Computed values

SmScSb (space group I4/mmm) | r²SCAN | theoretical density: 6.43 g/cm3 | energy above the convex hull of competing phases: 13 meV atom⁻¹ | density of states at the Fermi energy: 0.94 per eV per atom
BeV2O6 (space group I-42d) | r²SCAN | total magnetic moment per atom: 0.0 μB per atom
CeCuGe (space group P6_3/mmc) | PBE | V/N: 21 Å³ per atom [experimental value: volume = 20.97 Å³/atom (diffraction)]
B6Se (space group Pmna) | r2SCAN+rVV10 | V/N: 9 Å³ per atom
Ta4Mo4NiSe (space group P4/nmm) | r2SCAN+rVV10 | total magnetic moment per atom: 0.0 μB per atom
RaBaTe2 (space group R-3m) | HSEsol | theoretical minimum vertical gap between the valence and conduction bands: 2.61 eV | theoretical density: 5.83 g/cm3 | energy above the convex hull of competing phases: 2 meV atom⁻¹
Na8Cd3S7 (space group Imm2) | r²SCAN | total magnetic moment per atom: 0.0 μB per atom
RhNbO4 (space group C2/m) | r²SCAN | total magnetic moment per atom: 0.0 μB per atom
Ca3Os2Tc2O12 (space group P1) | r²SCAN | site magnetic moment (max.): 1.37 μB | saturation magnetization: 0.00 T
chalcopyrite CuInSe2 (space group I-42d) | r2SCAN+rVV10 | V/N: 24 Å³ per atom [experimental value: volume = 24.29 Å³/atom (diffraction)]
LiBaSb (space group P-62m) | HSE06 with spin-orbit coupling | offset of the lowest direct bandgap above the fundamental bandgap (HSE06 hybrid functional with spin–orbit interaction): 0.00 eV | Eg(HSE06) − Eg(HSE06+SOC): 0.12 eV
CeOs4B4 (space group P4_2/nmc) | PBE | theoretical VBM–CBM gap: 0.0 eV
KNb(AsO4)2 (space group R-3) | r2SCAN+rVV10 | G-modulus: 19 GPa | modulus of elasticity: 41 GPa
RbPO3 (space group R3m) | HSE06 | V/N: 21 Å³ per atom [experimental value: RbPO3 (P21/c): volume = 16.50 Å³/atom (diffraction)]
LiCuP2O6 (space group C2/c) | HSE06 | V/N: 13 Å³ per atom
LaYCoMnO6 (space group P-1) | r²SCAN | V/N: 11 Å³ per atom
Sc3NiCuSi (space group Amm2), NM calculation | r²SCAN | ΔHf: -0.5 eV per atom
FeTiO3 (space group Cc) | PBEsol+DMFT at 600 K | magnetic-ion contribution to the states at the poorer edge of that gap: 8 %
Co8O(PO4)4Cl3 (space group P1) | HSE06 | theoretical VBM–CBM gap: 2.6 eV
InBr (space group Cmcm) | an optimally tuned hybrid (PBE-based) | tuned short-range exact-exchange admixture: 38.6 % | spatial spread of the Wannier orbital on which the hybrid functional is tuned: 2.77 Å²
GdSc2O4 (space group Cmcm) | PBE | ΔHf: -3.3 eV per atom
CoPt2Hf3Se12 (space group P-31m) | r2SCAN+rVV10 | V/N: 22 Å³ per atom
MnRuAs (space group P4/nmm) | r²SCAN | total magnetic moment per atom: 0.0 μB per atom [experimental value: MnRuAs (Fe2P type, P-62m): saturation moment per atom = 1.3 μB]
MnCr2O5 (space group C2/c) | r²SCAN | ΔHf: -2.2 eV per atom
Ir3Ge4Si3 (space group Im-3m) | PBE | ΔHf: -0.3 eV per atom
NaY(CO3)2 (space group R-3) | r²SCAN | G-modulus: 27 GPa | modulus of elasticity: 70 GPa
O3-LiCrO2 | r2SCAN+rVV10 | site magnetic moment (max.): 2.36 μB | saturation magnetization: 0.00 T | energy advantage of parallel spin alignment over the best alternative arrangement: -70 meV per magnetic atom [experimental value: ordered moment = 2.68 μB (for Cr, give or take 0.13)]
LiNiMn3F12 (space group Fdd2) | r2SCAN+U | V/N: 12 Å³ per atom
BaNi2Ge2O8 (space group P-1) | r2SCAN+U | theoretical VBM–CBM gap: 0.9 eV
NbO2Cl (space group I4), no spin | r2SCAN+rVV10 | V/N: 20 Å³ per atom
GeH4 (space group P42/mcm) | r2SCAN+rVV10 | V/N: 7 Å³ per atom
NaYCl4 (space group P-1), ion: Na, by: vacancy, directions: 1 | a learned potential (on structures that it relaxed and DFT didn't) | sodium vacancy migration energy Em (machine-learning interatomic potential): 0.23 eV